Calculated properties

crystal  space group  system  functional  remark  result  lab value
Y2Ru2GeSi  P4mm  at 4 GPa  HSE06 hybrid DFT  -  density of states N(E) averaged over approximately E_F ± 0.2 eV 0.495 states/eV per atom  -
Ta2SbAsO10  P-4  -  r2SCAN+D3(BJ)-ATM  -  highest Γ-point phonon frequency of the simulation cell 947.9 cm^-1; alloy formation enthalpy from the P4/n parent compounds TaAsO5 and TaSbO5 19.47 meV/atom  -
CdSiF6  R-3  -  r2SCAN+D3(BJ)-ATM  -  static relative permittivity 5.3  -
BeHg2ZnTe4  R3m  -  r2SCAN meta-GGA  -  average volume per atom 30.4 Å^3/atom  -
RuNiRh  I4mm  -  SevenNet-0 (machine-learned potential)  -  min. optical phonon freq. at Γ (imag. as negative) 100.0 cm^-1  -
cesium lead tribromide  Cmcm  -  PET-MAD-S 1.6 (machine-learned potential)  -  average volume per atom 38.9 Å^3/atom  CsPbBr3 (Pnma): volume 39.83 Å³/atom (diffraction)
Pd5Zn2Cu  I4/mmm  -  vdW-DF-cx  doubtful  density of states N(E) averaged over approximately E_F ± 0.2 eV 0.344 states/eV per atom  -
SrScGa  P4/nmm  on the lattice of SrScSn  DFT (PBEsol)  -  density of states N(E) averaged over approximately E_F ± 0.2 eV 0.756 states/eV per atom; direction-averaged ω_p 1.788 eV; in-plane Drude plasma frequency 1.837 eV; free-carrier plasma energy in the c direction 1.687 eV; mean ρ_0 × λ over crystal directions 42.60 10⁻¹⁶ Ω m²; bulk resistivity × MFP, basal plane 37.03 10⁻¹⁶ Ω m²  -